Simulation summary

Task: estimate the PBE0 result for potassium blue bronze (Mo10K3O30).
Answer: lattice constant a 18.896 Å, b 7.496 Å, c-axis length 10.179 Å and crystallographic angle β 119.96 deg

Q: What does r2SCANh give for Ag2WO4 (Pnn2)?
A: The maximum Gamma-point phonon wavenumber with the LO-TO correction is 921 1/cm.

Q: What does HSE06+D3 give for monoclinic CePO4?
A: The calculated band gap is 4.6 eV.

Task: estimate the HSEsol result for brucite (MgO2H2).
Answer: calculated minimum direct band gap 6.35 eV

Q: What does rev-vdW-DF2 give for antiperovskite Ni3MgC?
A: The mean atomic volume is 11 Å^3/atom.

Q: What does optB86b-vdW give for VEuO4 (I4_1/amd)?
A: The spin magnetic moment of Eu is 6.01 μB.

Task: estimate the PBEsol result for hercynite (Al2FeO4).
Answer: spin magnetic moment of Fe 3.11 μB

In experiments on Ag3PO4 (P-43n), the formation enthalpy is -1005 kJ/mol (298 K).
Task: estimate the rVV10 result for Ag3PO4 (P-43n).
Answer: formation energy -1.2 eV atom⁻¹

Q: What does HSEsol give for ordered Ba0.9Sr0.1TiO3 (P4)?
A: The mean atomic volume is 12 Å^3/atom.

Task: estimate the optB88-vdW result for double hexagonal close-packed La.
Answer: c33 57.0 GPa, c44 14.7 GPa and c66 15.9 GPa

In experiments on InHf2C (P63/mmc), a = 3.309, c = 14.723 Å (powder).
Q: What does PBEsol give for InHf2C MAX phase?
A: The lattice constant a is 3.289 Å and the c-axis length is 14.700 Å.

Q: What does r2SCAN0 give for Mg2GeSe4 (Pnma)?
A: The lattice constant a is 13.446 Å, the b is 7.821 Å and the c-axis length is 6.314 Å.

Experimentally, CoTiO3 (R-3) has a band gap of 2.28 eV.
Task: estimate the G0W0@r2SCAN with spin-orbit coupling result for CoTiO3 (R-3) (on the r2SCAN+U structure).
Answer: calculated band gap 2.5 eV

Q: What does LDA give for Re2C (P6_3/mmc)?
A: The aggregate shear modulus is 290 GPa, the isotropic Young's modulus is 715 GPa, the Poisson's ratio of a randomly oriented polycrystal is 0.233, the c11 is 794 GPa, the c12 is 252 GPa and the c13 is 229 GPa.

In the lab, WNiBa2O6 (Fm-3m) shows a volume of 13.11 Å³/atom (diffraction).
Task: estimate the BEEF-vdW result for double perovskite WNiBa2O6.
Answer: mean atomic volume 14 Å^3/atom

Task: estimate the HSEsol result for BeTe (F-43m).
Answer: c33 106 GPa, c44 54.4 GPa and c66 54.4 GPa

Q: What does HSE06 give for Rb2CuCl4 (Cmce)?
A: The spin magnetic moment of Cu is 0.66 μB.

Task: estimate the r2SCAN+D4 result for Ca2Ge (Pnma).
Answer: formation energy -0.7 eV atom⁻¹

As measured, Os (P63/mmc) has a C33 of 819.9 GPa (single crystal, 300 K), a C44 of 259.2 GPa (single crystal, 300 K) and a C66 of 268 GPa (single crystal).
Task: estimate the SCAN result for hcp Os.
Answer: c33 949 GPa, c44 298 GPa and c66 292 GPa

Experimentally, CdP4 (P21/c) has a volume of 20.67 Å³/atom (diffraction).
Task: estimate the PBE0 result for CdP4 (P2_1/c).
Answer: mean atomic volume 21 Å^3/atom

Q: What does r2SCAN0 give for sursassite Mn2Al3Si3O14H3?
A: The spin magnetic moment of Mn is 4.31 μB.

Experiment gives PbFe12O19 (P63/mmc) a band gap of 2.3 eV.
Task: estimate the PBE+D3 result for PbFe12O19 (P63/mmc) (remark: D3 may have made this false).
Answer: calculated band gap 0.0 eV

As measured, CsIO3 (R3m) has a = 6.605 Å.
Q: What does HSE06+D3 give for CsIO3 (R3m)?
A: The lattice constant a is 6.541 Å and the c-axis length is 7.971 Å.

As measured, InAgS2 (I-42d) has a band gap of 1.9 eV (chalcopyrite).
Q: What does LC-ωPBE give for tetragonal InAgS2 (with r2SCAN cell and atomic positions)?
A: The calculated band gap is 6.3 eV.